AgVF6 (space group C2/m) by PBEsol → lattice parameter along the a axis 9.549 angstrom, b lattice parameter 5.855 angstrom, c lattice constant 5.545 angstrom, volumetric mass density 3.562 g/cm^3, average nearest-neighbor distance ⟨dNN⟩ 1.862 angstrom, β angle of the conventional unit cell 124.9 degrees
AgSnSb (space group F-43m), +2.25% strain applied along the [001] axis by PBEsol+D3(BJ) (remark: without LO-TO splitting) → maximum zone-center phonon frequency (no LO-TO splitting) 125 1/cm
Ga3PAs2 (space group P3m1) by HISS+SOC → calculated Eg 1.97 eV
Hf2TiN (space group P63/mmc) by PBEsol → volume 15.8 Å³/atom
Ir4Ga3Ge (space group P4/mmm) by SevenNet-l3i5 (machine-learned potential) → volume 14.5 Å³/atom
LaAg2Ga2 (space group I4/mmm) by PBEsol → volume 20.4 Å³/atom
TiSi2O6 (space group P-31m) by PBEsol → εs 28.5
Zr2Ti3VC6 (space group P4/mmm) by HSE06 → formation enthalpy -0.83 eV per atom
Na2LiGaI4 (space group I4/mmm) by r2SCAN → wavenumber of the lowest-lying optical phonon at the Brillouin zone centre (negative if imaginary) -76.38 1/cm
Ruddlesden–Popper Sr3Ti2O7 by mTASK → calculated minimum direct band gap 3.237 eV
Mg2CdSe3 (space group Cmc21) by r2SCAN → max. Γ phonon freq. (computed cell) 288.4 1/cm
KTlS (space group P3m1) by PET-OMat-S (machine-learned potential) → volume 33.9 Å³/atom
HgSn4Se5 (space group I4/m) by LDA → DOS within ~0.2 eV of EF 0.291 states/eV per atom
CuCNS (space group P63mc), +0.5% biaxial strain in the (10-10) plane by optPBE-vdW → volume 17.8 Å³/atom; vs expt.: unstrained CuCNS (Pbca): volume = 16.53 Å³/atom (diffraction)
HfPd2Al (space group P63/mmc) by PET-OMAD-S (machine-learned potential) → volume 16.5 Å³/atom
Nb2FeMn (space group Fm-3m) by PBEsol (remark: without LO-TO splitting) → maximum zone-center phonon frequency (no LO-TO splitting) 239 1/cm
CaAg2S2 (space group P-3m1) by PBEsol → wavenumber of the lowest-lying optical phonon at the Brillouin zone centre (negative if imaginary) 78.42 1/cm
ZrHf3Al2C2 (space group P3m1), keeping the ZrNb3Al2C2 lattice by PBEsol → ρ(300 K) 16.3 micro-ohm cm
BaCaAg2Bi2 (space group C2/m) by PBEsol → lattice parameter along the a axis 8.442 angstrom, b lattice parameter 4.876 angstrom, c lattice constant 8.306 angstrom, volumetric mass density 7.879 g/cm^3, average nearest-neighbor distance ⟨dNN⟩ 3.028 angstrom, average distance d_avg from Ag to the 3 nearest atoms 2.859 angstrom
Au2RuBr6 (space group R-3) by PBEsol → maximum atom-resolved spin moment 0.000 Bohr magnetons
HfPd2Cu (space group I4/mmm) by HISS+SOC → volume 15.3 Å³/atom
TaNb3C4 (space group Pm-3m) by PBEsol → DOS within ~0.2 eV of EF 0.354 states/eV per atom
MgCd2ZnO4 (space group Cm) by MACE-MPA-0 (machine-learned potential) → Hill shear modulus 29.18 GPa, Young's modulus (Voigt–Reuss–Hill average) 79.96 GPa, Poisson's ratio (Voigt–Reuss–Hill average) 0.370, polycrystalline longitudinal sound velocity 5.105 km s⁻¹, transverse acoustic velocity vT in polycrystalline form 2.317 km s⁻¹, ΘD (elastic) 319.2 K
InGaAs2 (space group Cm) by PBEsol+D3(BJ) (remark: doubtful: the gap is so narrow that the bands may be crossed or inverted) → calculated Eg 0.04 eV; vs expt.: Ga0.5In0.5As (alloy): band gap = 0.8 eV (polycrystal, 100 K, direct, n = 5e16 to 2.5e18 cm-3, photoconductivity)